First-principles data

monoclinic Mo$_4$S$_2$Se$_3$Te$_3$ (Pm, No. 6) by PBE+D3(BJ) -> shortest distance from Se to its first shell of neighbours 2.515 Å, longest distance from Se to its first shell of neighbours 2.635 Å
V2O5 (P-1) by r²SCAN+D3(BJ)-ATM -> volume 13 Å³/atom; vs observed: V2O5 (Pmmn): volume = 12.65 Å³/atom (diffraction)
monoclinic In$_3$Cu$_5$O$_4$ (C2, No. 5), (001) biaxial strain, ε = +1% by r2SCAN -> longest distance from O to its first shell of neighbours 1.880 Å, strain normal to the (001) plane -1.493 %
hexagonal Ta$_3$SnSe$_6$ (P6$_3$/mcm, No. 193) by PBE -> density of states within about 0.4 eV of the Fermi level 0.305 states/eV per atom